vdW-DF2 gives Sn_Sb (site 1 of 4) in In₃Ga₂PSb₄ in Imm2, #44 (1 in 12) an electronic DOS in a window of about ±0.4 eV centered on the Fermi energy of 0.198 states/eV per atom.

PBEsol gives cesium plutonyl chloride in C2/m, #12 a length of lattice vector a of 12.21 angstrom, a lattice parameter b of 7.439 angstrom, a cell parameter along the c axis of 5.942 angstrom and a lattice angle β of the conventional cell of 95.87 °. Experimentally, Cs2PuO2Cl4 (C2/m) has a = 11.785, b = 7.693, c = 5.729 Å (single crystal, 100 K, single-crystal X-ray diffraction, on the paper's own axes).

LDA gives neutral V_Hg (site 3 of 3) in CdHg₂Te₃ in Pmm2, #25 (24-atom cell) a calculated highest occupied to lowest unoccupied eigenvalue gap of 0.000 eV.

PBEsol gives neutral I_Yb in YbBi₂O₄I in P4/mmm, #123 (32-atom cell) an electronic DOS in a window of about ±0.4 eV centered on the Fermi energy of 1.752 states/eV per atom.

HSEsol gives the (100) ZnSeF surface in C2, #5 (6.8 Å film) a conduction band minimum below the vacuum level of 4.9 eV.

r2SCAN predicts that InMn2Rh3 in P4/mmm has an electronic DOS in a window of about ±0.4 eV centered on the Fermi energy of 0.643 states/eV per atom, a spin polarisation near the Fermi level of 51.75 % and a maximum atom-resolved spin moment of 3.876 μ_B.

PBEsol gives the (110) Pd₅Cu₄ surface in I4/mmm, #139 (17.0 Å film) (remark: doubtful) an electronic DOS in a window of about ±0.2 eV centered on the Fermi energy of 0.852 states/eV per atom.

r²SCAN+D3(BJ)-ATM predicts that orthorhombic calcium metagermanate perovskite has a calculated largest eigenvalue gap in the neighborhood of the Fermi level of 2.880 eV and a calculated highest occupied to lowest unoccupied eigenvalue gap of 2.880 eV.

PBEsol predicts that the (100) surface of SrRh2Sn2 in I4/mmm (6.6 Å film) has an electronic DOS in a window of about ±0.2 eV centered on the Fermi energy of 0.634 states/eV per atom.

LDA gives Cd substituting for Ga (site 4 of 8) in Ga8Te3Se3S2 in Cm (1 in 16) a calculated largest eigenvalue gap in the neighborhood of the Fermi level of 0.314 eV and a calculated highest occupied to lowest unoccupied eigenvalue gap of 0.000 eV.

r2SCAN predicts that neutral Hᵢ in Zr₃AuC in Cmcm, #63 (30-atom cell) has a maximum atomic displacement in the host lattice of 0.034 angstrom.

WC gives neutral V_Hf in Hf₄Mn in I4/m, #87 (25-atom cell) an electronic DOS in a window of about ±0.4 eV centered on the Fermi energy of 1.012 states/eV per atom.

r2SCAN gives Ti₇Fe₄Co₂ in C2/m, #12 (remark: doubtful) a magnetization M of 0.5 μB per atom.

WC predicts that As_Te (next to 3 Ba, 2 Ca and 1 Sr) in Ba₂SrCaTe₄ in P2/m, #10 (12.5% As) has a calculated largest eigenvalue gap in the neighborhood of the Fermi level of 0.977 eV and a calculated highest occupied to lowest unoccupied eigenvalue gap of 0.000 eV.

HSE06 predicts that a neutral Se interstitial in Hg2Zn3Se5 in Cm (30-atom cell, from the pure elements) has an E_f of 1.8 eV.

HSE06 predicts that Ag_Ti in TiTaAl₄ in Cmcm, #63 (1 in 6) has an electronic DOS in a window of about ±0.4 eV centered on the Fermi energy of 0.322 states/eV per atom.

MGGAC gives Sb_Si (next to 3 Co and 1 Ni) in Hf₂CoNiSi₂ in R3m, #160 (1 in 8) an electronic DOS in a window of about ±0.4 eV centered on the Fermi energy of 0.528 states/eV per atom, a spin polarisation near the Fermi level of -45.80 %, a total spin magnetic moment of the cell of 2.93 μ_B and a maximum atom-resolved spin moment of 1.011 μ_B.

r²SCAN+SOC gives the (112̄0) Sc₂AsSe surface in R3̄m, #166 (3.8 Å film) a work function φ of 3.3 eV.

HSE06 predicts that Ni substituting for Ta in TaB2 in P-3m1 (1 in 18) (remark: doubtful: it includes the strain energy of another functional's geometry) has a substitutional energy of 1.0 eV.

LDA gives TaMoRuCo5 in Amm2 an electronic DOS in a window of about ±0.4 eV centered on the Fermi energy of 1.013 states/eV per atom.

vdW-DF3-opt1 gives Si₃GeSn₂ in P3m1, #156 an electronic DOS in a window of about ±0.4 eV centered on the Fermi energy of 0.186 states/eV per atom.

HSE06 predicts that YCrO₄F in C2/m, #12 has a calculated largest eigenvalue gap in the neighborhood of the Fermi level of 3.926 eV and a calculated highest occupied to lowest unoccupied eigenvalue gap of 3.926 eV.

GW (G₀W₀@r²SCAN) gives Se_S (next to 3 Cu and 1 Si) in Cu₂SiS₃ in Cm, #8 (1 in 18) a calculated largest eigenvalue gap in the neighborhood of the Fermi level of 1.847 eV and a calculated highest occupied to lowest unoccupied eigenvalue gap of 1.847 eV. Experimentally, undoped Cu2SiS3 (phase not stated) has a band gap of 2.56 eV.

TASK predicts that neutral W_Te (site 3 of 3) in WMo₃Se₅Te₃ in Pm, #6 (24-atom cell) has a total spin magnetic moment of the cell of 2 μ_B and a maximum atom-resolved spin moment of 1.459 μ_B.